Q: What does GGA-PBE give for orthorhombic K4Sb2O5 (Amm2) (-1.2% uniaxial strain along [001])?
A: The uniaxial stress, positive in tension is -0.435 GPa.

Task: estimate the optB88-vdW result for trigonal Ce2SnO6 (P-3m1) (remark: doubtful: it includes the strain energy of another functional's geometry).
Answer: formation energy -3.02 eV/atom

Task: estimate the PBE+D3(BJ) result for SiGeN2F2 (Cmmm).
Answer: lattice constant a 5.856 Å, lattice constant b 7.399 Å, lattice constant c 2.834 Å, density 4.510 g/cm³ and mean distance to the nearest neighbour 1.875 Å

Q: What does EAM (force field) give for rhombohedral Al2NiAg (R3m) (remark: doubtful: it relaxed to a cell whose proportions differ from the given one's by over 8%)?
A: The volume is 15.5 Å³/atom.

Q: What does SevenNet-l3i5 (machine-learned potential) give for orthorhombic Pb2TiSnO6 (Pmm2) (-1.5% biaxial strain in the (001) plane)?
A: The volume is 14.5 Å³/atom.

Q: What does GGA-PBEsol give for a sheet of SnSiS2Se2 (+3% biaxial strain in its plane)?
A: The computed smallest direct gap is 0.587 eV.

Q: What does GGA-PBEsol give for cubic AgBr (F-43m)?
A: The volume is 29.0 Å³/atom.
As measured, AgBr (Fm-3m) has a volume of 24.04 Å³/atom (diffraction).

Task: estimate the GGA-PBEsol result for tetragonal Au2InSn (P4/mmm) (remark: doubtful).
Answer: density of states within about 0.2 eV of the Fermi level 0.338 states/eV per atom

Task: estimate the HSE06@PBE result for 6H-SiC (P6_3mc) (+2.4% biaxial strain in the (11-20) plane, other dimensions held).
Answer: computed band gap 2.77 eV
When unstrained SiC (6H, P63mc) is measured, the band gap is 3.0 eV (indirect).

Task: estimate the TPSS result for rhombohedral MnTiO3 (R3c) (at 8 GPa).
Answer: largest spin moment on one atom 3.942 μB
As measured, MnTiO3 (R3c) at ambient pressure has an ordered moment of 3.9 μB (for Mn, at 2 K, by neutron diffraction).

Task: estimate the GGA-PBE result for LaCo4B (P6/mmm).
Answer: volume 13.0 Å³/atom

Q: What does GGA-PBE give for LaLuAl2O6 (I-42m) (+3.6% uniaxial strain along [001], other dimensions held) (remark: doubtful)?
A: The energy relative to the unstrained cell is 14.03 meV/atom.

Q: What does optB88-vdW give for trigonal NbSnSSe3 (P3m1)?
A: The formation energy is -0.47 eV/atom.

Q: What does GW (G₀W₀@PBE) give for hexagonal Na2Se (P6_3/mmc) (on the lattice of Na2S)?
A: The computed band gap is 2.85 eV.

Q: What does PBE+D3(BJ) give for cubic CsAu (Pm-3m) (on the lattice of RbAu) (remark: without LO-TO splitting)?
A: The highest zone-center phonon frequency is 76 cm-1.

Task: estimate the GGA-PBE result for TmVO4 (I41/amd) (-1% uniaxial strain along [110]) (remark: doubtful: the gap is so narrow that the bands may be inverted).
Answer: mean electron effective mass 7.19 m_e